Calculated properties

Within TM, cubic TaHfWMo in F-43m is found to have a ΔE_f of -0.01 eV per atom.
tetragonal Nb₂Pd in I4/mcm was studied in r2SCAN, where its volume equals 17.4 Å³/atom.
BeHgS2 in Cm (-0.75% biaxial strain in the (001) plane) was studied in PBEsol, where its calculated direct gap E_g,dir equals 1.107 eV.
Within GFN1-xTB (tight binding), tetragonal Ga₅P₂As₃ in I-4m2 is found to have a lowest q = 0 optical phonon frequency ν_opt (minus sign if imaginary) of 53.41 cm⁻¹.
tetragonal Sr₂FeO₂F₂ in I4/mmm (uniaxial strain ε = -3.6% along [110]) was studied in PBEsol, where its D(E) averaged from about 0.2 eV below to about 0.2 eV above E_F equals 0.329 states/eV per atom, its degree of spin polarisation around E_F equals -60.32 % and its largest local magnetic moment (spin contribution) equals 2.378 Bohr magnetons.
Within r2SCAN, tetragonal LaPdSi in I4₁md (uniaxial strain ε = +0.75% along [110]) (remark: without LO-TO splitting) is found to have an ω_max(Γ) of 305 cm⁻¹.
Within BEEF-vdW, monoclinic NaVOCl₄ in C2 (keeping the NaTaOCl₄ lattice) is found to have a calculated direct gap E_g,dir of 1.303 eV.
tetragonal MgCd₂S₂Se in I-4m2 was studied in r2SCAN+rVV10, where its calculated VBM–CBM gap equals 1.82 eV.
trigonal InAl₃SbAs₃ in P3m1 (-1.5% (10-10) biaxial strain) was studied in HSE06, where its calculated VBM–CBM gap equals 1.11 eV.
Within PBEsol, tetragonal MgSc₂Zr in P4/mmm is found to have a direction-averaged ρλ of 13.58 10⁻¹⁶ Ω m², a basal-plane ρλ of 11.24 10⁻¹⁶ Ω m², a product of resistivity and electron mean free path along the c direction of 23.32 10⁻¹⁶ Ω m², a Poisson's ratio from the Hill-averaged bulk and shear moduli of 0.274, a v_L (polycrystal) of 5.198 km/s and a polycrystalline transverse sound velocity of 2.902 km/s.
tetragonal La₃O₄I in P4/mmm was studied in r2SCAN+D3(BJ)-ATM, where its ΔE_f equals -3.53 eV per atom.
Within r2SCAN, cubic Ta₃PtN in Pm-3m (keeping the V₃PtN lattice) is found to have a lowest q = 0 optical phonon frequency ν_opt (minus sign if imaginary) of 155.6 cm⁻¹.
hexagonal FeB in P-6m2 was studied in LDA (remark: without LO-TO splitting), where its ω_max(Γ) equals 666 cm⁻¹.
Within r2SCAN, Zr5TiN6 in P-6m2 is found to have an electron-phonon resistivity at 300 K of 21.7 μΩ-cm.
Within HSE06, monoclinic ZnCdSn₃O₈ in Cm (remark: doubtful: the cell and its end members may not have kept one structure) is found to have a mixing energy relative to Cd₂Sn₃O₈ and Zn₂Sn₃O₈ in the C2/m structure of 8.289 meV per atom.
monoclinic Mg₂Cd₂STe₃ in Cm (-3.6% (001) biaxial strain) was studied in PBEsol (remark: doubtful), where its mean clamped-ion dielectric constant equals 6.704 and its orientationally averaged refractive index in the long-wavelength limit equals 2.589.
trigonal Ti₄CSb₂N in P-3m1 was studied in mBEEF, where its volume equals 14.4 Å³/atom.
Within PBEsol, orthorhombic Ag₅Zn in Pmmm is found to have a Debye characteristic temperature from elastic data of 205.9 K.
Within r2SCAN, tetragonal CaTaIr in P4/nmm (keeping the CaHfIr lattice) is found to have a product of resistivity and electron mean free path along the c direction of 72.21 10⁻¹⁶ Ω m².
Within r2SCAN, orthorhombic Sc₃Hf in Immm is found to have a D_calc of 5.456 g/cm^3, a nearest-neighbor distance averaged over all atoms of 3.222 Å and a mean nearest-neighbour (NN) distance of hafnium for a coordination number of 12 of 3.231 Å.
tetragonal LaNiCuSi₂ in I-4m2 was studied in PBEsol, where its D(E) averaged from about 0.2 eV below to about 0.2 eV above E_F equals 0.438 states/eV per atom, its Drude plasma energy ħω_p averaged over directions equals 5.080 eV, its Drude ħω_p (ab-plane component) equals 4.712 eV, its free-carrier plasma energy in the c direction equals 5.747 eV, its direction-averaged ρλ equals 11.96 10⁻¹⁶ Ω m² and its basal-plane ρλ equals 13.66 10⁻¹⁶ Ω m².
Within r2SCAN, CaO in P63/mmc is found to have a static dielectric constant ε_0 of 12.8. In the lab, CaO (Fm-3m) shows a static permittivity of 11.8 (283 K, dielectric measurement at 2 MHz).
monoclinic Nb₂Ta in C2/m (uniaxial strain ε = +0.5% along [100]) was studied in r2SCAN+SOC, where its volume equals 18.0 Å³/atom.
rhombohedral SnZn₃Se₄ in R3m was studied in HSE06, where its calculated direct gap E_g,dir equals 1.485 eV.